- brucite Mg(OH)2 (space group P-3m1): r²SCAN volume 8.0 Å³ per atom; vs experiment: volume = 8.20 Å³/atom (diffraction)
- Fe$_{3}$P (space group I$\bar{4}$, no. 82): PBE0 volume 12.6 Å³ per atom
- CaCl2-type CaBr$_{2}$: HSE06+D3 volume 31.4 Å³ per atom; vs experiment: volume = 32.74 Å³/atom (diffraction)
- ErPO$_{4}$ (space group I4$_{1}$/amd, no. 141): PBE0 volume 11.7 Å³ per atom; vs experiment: volume = 11.73 Å³/atom (diffraction)
- β-Na2S2 (space group P63/mmc): GGA-PBEsol volume 21.7 Å³ per atom; vs experiment: Na2S2 (R-3m): volume = 26.23 Å³/atom (diffraction)
- PtHg$_{2}$ (space group P4/mmm, no. 123): r2SCAN+D4 volume 22.1 Å³ per atom; vs experiment: volume = 21.33 Å³/atom (diffraction)
- rock-salt YN (space group Fm$\bar{3}$m, no. 225): GGA-PBE volume 14.8 Å³ per atom; vs experiment: volume = 14.65 Å³/atom (diffraction)
- KOH (space group P2$_{1}$/c, no. 14): B3LYP volume 14.8 Å³ per atom; vs experiment: volume = 14.04 Å³/atom (diffraction)
- alpha-InCl: GGA-PBEsol volume 27.4 Å³ per atom; vs experiment: volume = 29.56 Å³/atom (diffraction)
- Zn$_{3}$As$_{2}$ (space group P4$_{2}$/nmc, no. 137): r2SCAN0 volume 20.3 Å³ per atom; vs experiment: volume = 20.33 Å³/atom (diffraction)
- Cs2TeI6 (space group Fm-3m): r²SCAN volume 46.8 Å³ per atom
- delta-TiH$_{2}$: SCAN volume 7.1 Å³ per atom; vs experiment: volume = 7.25 Å³/atom (diffraction)
- LaTi$_{2}$Al$_{20}$ (space group Fd$\bar{3}$m, no. 227): rVV10 volume 17.4 Å³ per atom; vs experiment: volume = 17.52 Å³/atom (298 K, diffraction)
- dhcp La: DFT-LDA volume 32.2 Å³ per atom; vs experiment: volume = 37.42 Å³/atom (diffraction)
- SnGeS$_{3}$ (space group P2$_{1}$/c, no. 14): B3LYP (remark: it relaxed far from the starting structure) volume 44.5 Å³ per atom; vs experiment: volume = 24.47 Å³/atom (diffraction)
- Sr$_{3}$Cr$_{2}$O$_{8}$ (space group R$\bar{3}$m, no. 166): r2SCAN+D3 volume 13.7 Å³ per atom; vs experiment: volume = 13.89 Å³/atom (diffraction)